Computed values

[rev-vdW-DF2] KGaSnS4 [I-4, no. 82]: heat of formation = -0.82 eV/atom
[r2SCAN+SOC] CuAsS [P-3m1]: atomic volume = 19.2 Å3/atom; vs lab value: CuAsS (Pnma): volume 19.37 Å³/atom (diffraction)
[GGA-PBEsol] Cu2HgSnS2TeSe [Cm, no. 8]: heat of formation = -0.24 eV/atom
[PET-OMat-S (machine-learned potential)] LiAgAlGaS4 [I-4]: GH = 23.16 GPa, VRH Young's modulus = 60.79 GPa, highest Gamma-point phonon wavenumber of the calculated cell = 434.0 cm⁻¹, mixing energy relative to LiAgAl2S4 and LiAgGa2S4 in the I-42m structure = 0.911 meV per atom, isotropic Poisson ratio (VRH) = 0.312, aggregate compressional wave velocity VP = 5.015 km/s
[mBEEF] sodium metaaluminate [I-42d, no. 122]: atomic volume = 12.1 Å3/atom
[GAM] V4N3 [I4/mmm, no. 139]: atomic volume = 9.6 Å3/atom
[PET-OMat-S (machine-learned potential)] 6H-SiC [P63mc], +0.8% biaxial strain in the (0001) plane: atomic volume = 10.6 Å3/atom; vs lab value: unstrained SiC (6-layer polytype, P63mc): volume 10.36 Å³/atom (diffraction)
[HSE] Sr2TiNbO6 [I4/m, no. 87], +2% uniaxial strain along [110]: average DOS within approximately ±0.2 eV of the Fermi level = 0.192 states/eV per atom